When NaLuAl4 (Pm) is calculated with PET-MAD-S 1.6 (machine-learned potential) (remark: doubtful: it relaxed to a cell whose proportions differ from the given one's by over 8%), the E_f is 0.0 eV per atom.
When Si2Ge2C (Cm) is calculated with PBE (remark: doubtful), the electronic DOS in a window of about ±0.2 eV centered on the Fermi energy is 0.072 states/eV per atom.
When sinoite (disilicon dinitride oxide) is calculated with PBE, the calculated lowest direct bandgap is 5.216 eV.
When Ge7Si (R3) ([0001]–[1-100] shear strain: +2.25%) is calculated with Tersoff (force field), the strain energy is 1.244 meV per atom and the shear stress σs is 0.860 GPa.
When Ta2WMoC4 (Amm2) (-3% (010) biaxial strain) is calculated with r2SCAN, the a-axis lattice constant is 2.883 Å, the b-axis lattice constant is 5.771 Å, the c-axis lattice parameter is 10.01 Å, the ρ is 13.76 g cm⁻³, the nearest-neighbor distance averaged over all atoms is 2.172 Å and the distance from carbon to the closest atom in its first coordination shell is 2.157 Å.
We ran r2SCAN on GaAl5P3As3 (P3m1) (at 4 GPa) and found that its calculated lowest direct bandgap is 2.194 eV.
We ran PET-OMAD-S (machine-learned potential) on BAlN2 (P-4m2) (-1.5% (001) biaxial strain) and found that its average volume per atom is 8 A^3/atom.
We ran HSE06@PBE on Li2NbBiO6 (R-3) (-2% biaxial strain in the (11-20) plane) and found that its calculated band gap Eg is 3.1 eV.
We ran PBE+D3 on Ga4AlAs5 (Imm2) (-0.75% [100] uniaxial strain) and found that its CBM effective mass is 0.04 m₀.
When Ta3VO10 (Pm) (at 10 GPa) is calculated with GLLB-SC (remark: doubtful), the CBM effective mass is 2.78 m₀.
When alpha-V2O5 (Pmmn) is calculated with PBE+U+D3(BJ)-ATM, the average volume per atom is 13 A^3/atom. When it is measured, the volume is 12.80 Å³/atom (292 K, diffraction).
When CdZn4S3Se2 (R3m) is calculated with optB88-vdW, the CBM effective mass is 0.12 m₀.